First-principles data

Measurements on Ta5Si3 (I4/mcm) find a formation enthalpy of -419.2 kJ/mol, or -0.5431 eV/atom (powder, Knudsen effusion or EMF measurements). Calculations on hexagonal Ta5Si3 (space group P6_3/mcm) with PBEsol yield a formation energy from the elements of -0.56 eV atom⁻¹.

With revPBE, we obtain for VMoS5 (space group I4mm) (remark: doubtful: it includes the strain energy of another functional's geometry) a formation energy from the elements of -0.19 eV atom⁻¹.

With LDA, we obtain for GaAlNP (space group P3m1) a formation energy from the elements of -0.66 eV atom⁻¹.

Calculations on AlB3As4 (space group P-6m2) with r2SCAN+rVV10 yield a formation energy from the elements of 0.58 eV atom⁻¹.

Experiment gives TlS (I4/mcm) a formation enthalpy of -52.72 kJ/mol (298 K). Calculations on tetragonal TlS (space group I4/mcm) with PBE yield a formation energy from the elements of -0.22 eV atom⁻¹.

With RPBE, we obtain for W3MoC4 (space group Amm2) a formation energy from the elements of -0.19 eV atom⁻¹.

With PBE, we obtain for Zr2V2WRe (space group C2/m) (remark: doubtful: it includes the strain energy of another functional's geometry) a formation energy from the elements of -0.24 eV atom⁻¹.

With LDA, we obtain for GeSi5C6 (space group P3m1) (remark: doubtful: it includes the strain energy of another functional's geometry) a formation energy from the elements of -0.17 eV atom⁻¹.

When NiTi2 (Fd-3m) is measured, the formation enthalpy is -0.2891 eV/atom (298 K). Calculations on NiTi2 (space group Fm-3m) with PBEsol yield a formation energy from the elements of 0.06 eV atom⁻¹.

With PBE, we obtain for YScGaN3 (space group Cmmm) (remark: doubtful: it includes the strain energy of another functional's geometry) a formation energy from the elements of -1.08 eV atom⁻¹.

Calculations on Ga7As3PSb3 (space group P1) with PBEsol (remark: doubtful: it includes the strain energy of another functional's geometry) yield a formation energy from the elements of -0.21 eV atom⁻¹.

With PBE, we obtain for NaBeAs (space group F-43m) a formation energy from the elements of -0.09 eV atom⁻¹.

Calculations on In2AsSb (space group P-4m2) with RPBE yield a formation energy from the elements of -0.20 eV atom⁻¹.

With PET-MAD-S 1.6 (machine-learned potential), we obtain for Hf2Nb3N5 (space group R-3m) a formation energy from the elements of -1.48 eV atom⁻¹.

Calculations on Ca3MnO4F (space group Cc) with PBE+U yield a formation energy from the elements of -3.00 eV atom⁻¹.

With PBEsol, we obtain for Nb2SeS (space group P-6m2) a formation energy from the elements of -0.89 eV atom⁻¹.

Calculations on ZrPtSe2Te2 (space group P2/m) with rVV10 (remark: doubtful: it includes the strain energy of another functional's geometry) yield a formation energy from the elements of -0.58 eV atom⁻¹.

Calculations on A15 Ta3Ge with rev-vdW-DF2 (remark: doubtful: it includes the strain energy of another functional's geometry) yield a formation energy from the elements of -0.14 eV atom⁻¹.

With PBEsol, we obtain for Cd2B2O5 (space group P-1) a formation energy from the elements of -1.90 eV atom⁻¹.

Calculations on In4AlSb4As (space group Imm2) with rev-vdW-DF2 yield a formation energy from the elements of -0.11 eV atom⁻¹.

With PBE, we obtain for ScGaS2Se (space group P2/m) (remark: doubtful: it includes the strain energy of another functional's geometry) a formation energy from the elements of -0.95 eV atom⁻¹.

Calculations on TbCoGa3 (space group Pm-3m) with PBE yield a formation energy from the elements of -0.49 eV atom⁻¹.

With MACE-MPA-0 (machine-learned potential), we obtain for Cd3S2Se (space group P-3m1) a formation energy from the elements of -0.50 eV atom⁻¹.

With SevenNet-0 (machine-learned potential), we obtain for LaYO2F2 (space group R3m) a formation energy from the elements of -3.85 eV atom⁻¹.

Calculations on Mg2AsBr (space group R3m) with MACE-MPA-0 (machine-learned potential) yield a formation energy from the elements of -0.79 eV atom⁻¹.

With vdW-DF-C09, we obtain for MnHg2Ge2 (space group Fmmm) (remark: not the ground state) a formation energy from the elements of 0.02 eV atom⁻¹.

Calculations on ScGaO3 (space group R32) with r²SCAN yield a formation energy from the elements of -2.91 eV atom⁻¹.

Calculations on Ge5S2Se3 (space group C2/m) with PBEsol yield a formation energy from the elements of -0.25 eV atom⁻¹.

When LaTe (Fm-3m) is measured, the formation enthalpy is -279.2 kJ/mol (298 K, Knudsen effusion mass spectrometry). Calculations on LaTe (space group P6_3/mmc) with PET-MAD-S 1.6 (machine-learned potential) yield a formation energy from the elements of -1.76 eV atom⁻¹.

Calculations on GeSiO4 (space group C2) with r²SCAN (remark: doubtful: it includes the strain energy of another functional's geometry) yield a formation energy from the elements of -2.38 eV atom⁻¹.

With LDA, we obtain for Bi5SbSe6 (space group P3m1) a formation energy from the elements of -0.25 eV atom⁻¹.

With PET-MAD-S 1.6 (machine-learned potential), we obtain for MoPtSe4 (space group P-6m2) (remark: doubtful: it includes the strain energy of another functional's geometry) a formation energy from the elements of -0.30 eV atom⁻¹.